According to r2SCAN+rVV10, CaTe3 in Im-3m, No. 229 has a volume of 32 Å^3/atom.
According to r²SCAN, LiLuO2 in Pnma, No. 62 has a volume of 12 Å^3/atom.
At the r2SCAN+rVV10 level, MgCd2Sb2 in P-3m1, No. 164 shows a volume of 26 Å^3/atom.
According to r2SCAN+rVV10, GaNHF in P3m1 has a volume of 10 Å^3/atom.
According to r2SCAN+rVV10, PbHB2O4F in P1 has a volume of 10 Å^3/atom.
According to r²SCAN, CdZn(CO3)2 in R-3 has a volume of 10 Å^3/atom.
According to r2SCAN+rVV10, SrPtS in Pnma has a volume of 23 Å^3/atom.
Measurements on ZnTe (P63mc) find a volume of 27.59 Å³/atom (diffraction). At the HSE06 level, wurtzite ZnTe in P63mc, No. 186 shows a volume of 29 Å^3/atom.
According to r²SCAN, Cd(SeCN)2 in C2/m, No. 12 has a volume of 22 Å^3/atom.
According to HSE06+D3, InGaS3 in Ama2 has a volume of 22 Å^3/atom.
According to PBEsol, Ac2HgCdGa6 in P-4m2, No. 115 has a volume of 22 Å^3/atom.
Experiment gives YCu2In (Fm-3m) a volume of 17.98 Å³/atom (diffraction). At the r²SCAN level, Heusler YCu2In in Fm-3m shows a volume of 18 Å^3/atom.
At the r²SCAN level, Rb2UTiO6 in P4mm, No. 99 shows a volume of 15 Å^3/atom.
According to r²SCAN, CsScPb in P4/nmm, No. 129 has a volume of 40 Å^3/atom.
As measured, Li3NbO4 (C2/m) has a volume of 9.48 Å³/atom (300 K, diffraction). At the r2SCAN+rVV10 level, Li3NbO4 in P63mc, No. 186 shows a volume of 11 Å^3/atom.
At the r2SCAN+rVV10 level, antiperovskite Ce3AlN in Pm-3m, No. 221 shows a volume of 23 Å^3/atom.
At the r²SCAN level, TlLaF4 in P4/mmm, No. 123 shows a volume of 18 Å^3/atom.
At the r²SCAN level, Mo5B4C in P-4m2, No. 115 shows a volume of 10 Å^3/atom.
At the r2SCAN+rVV10 level, BiSbOS2 in P21/m, No. 11 shows a volume of 21 Å^3/atom.
At the r²SCAN level, PdHgPb in F-43m, No. 216 shows a volume of 24 Å^3/atom.
According to rev-vdW-DF2, (NF3)(CF4) in R3m, No. 160 has a volume of 16 Å^3/atom.
As measured, KZnAs (P63/mmc) has a volume of 26.43 Å³/atom (diffraction). According to r²SCAN, KZnAs in P63/mmc, No. 194 has a volume of 26 Å^3/atom.
According to r²SCAN, CaN2 in Pa-3, No. 205 has a volume of 14 Å^3/atom.
At the r²SCAN level, Cu3BeScTe4 in P-43m, No. 215 shows a volume of 24 Å^3/atom.